Crystal; Space group; System; Theory; Remark; Result; measured
Pb5HgS6; C2/m; -0.8% equibiaxial strain in (001); hybrid DFT (HSE06); -; theoretical band gap 1.09 eV; -
Cs2CuAuCl6; I4/mmm; -; GAM; -; theoretical direct band gap 0.612 eV; -
Ta2Au; Fmmm; -; hybrid DFT (HSE06); doubtful: it includes the strain energy of another functional's geometry; formation energy per atom -0.11 eV atom⁻¹; -
RhAsS; Pmn2_1; -; DFT-PBEsol; doubtful: the gap is so narrow that the bands may be crossed or inverted; theoretical direct band gap 1.035 eV; -
CoTiCl6; R-3; lattice fixed to that of MnTiCl6; DFT (r2SCAN); -; magnetization M 0.38 μB/atom; -
C6H8N2O4; P2_1/c; -; r²SCAN+D3(BJ); -; theoretical band gap 3.37 eV; -
Mn4ZnGaN2; P-6m2; -; DFT (r2SCAN); -; "density of electronic states g(E) within roughly 0.2 eV on either side of the Fermi level 0.446 states/eV per atom; spin polarization near the Fermi level -0.51 %; largest local magnetic moment (spin contribution) 3.119 Bohr magnetons"; -
inverse perovskite Ca3SnO; -; -0.75% axial strain in the [111] direction; WC; -; mean atomic volume 21.7 Å^3/atom; unstrained Ca3SnO (Pm-3m): volume 22.59 Å³/atom (diffraction)
Co3CuIn2; P3m1; under 4.5 GPa pressure; GAM; -; magnetization M 0.86 μB/atom; -
C2H7N3O2; P-1; +2.4% biaxial strain parallel to (010), zero out-of-plane strain; HSE06+D3; doubtful; direction-averaged hole mass m_h (harmonic mean) 3.970 m_0; -
HgZnSe2; Cm; -1.5% axial strain in the [11-20] direction; PET-MAD-S 1.6 (machine-learned potential); -; "E(ε) − E(0) 0.916 meV atom⁻¹; uniaxial stress σ (positive in tension) -0.748 GPa"; -
Ca6SO2Br6; P-31m; -; r²SCAN+D3(BJ)-ATM; -; "frequency of the lowest Γ-point optical mode (negative values denote imaginary frequencies) 55.82 1/cm; orientationally averaged electronic relative permittivity ε_r,∞ 3.452; isotropically averaged refractive index n(λ → ∞) 1.858; birefringence n_∥ − n_⊥ relative to the optic axis -0.067"; -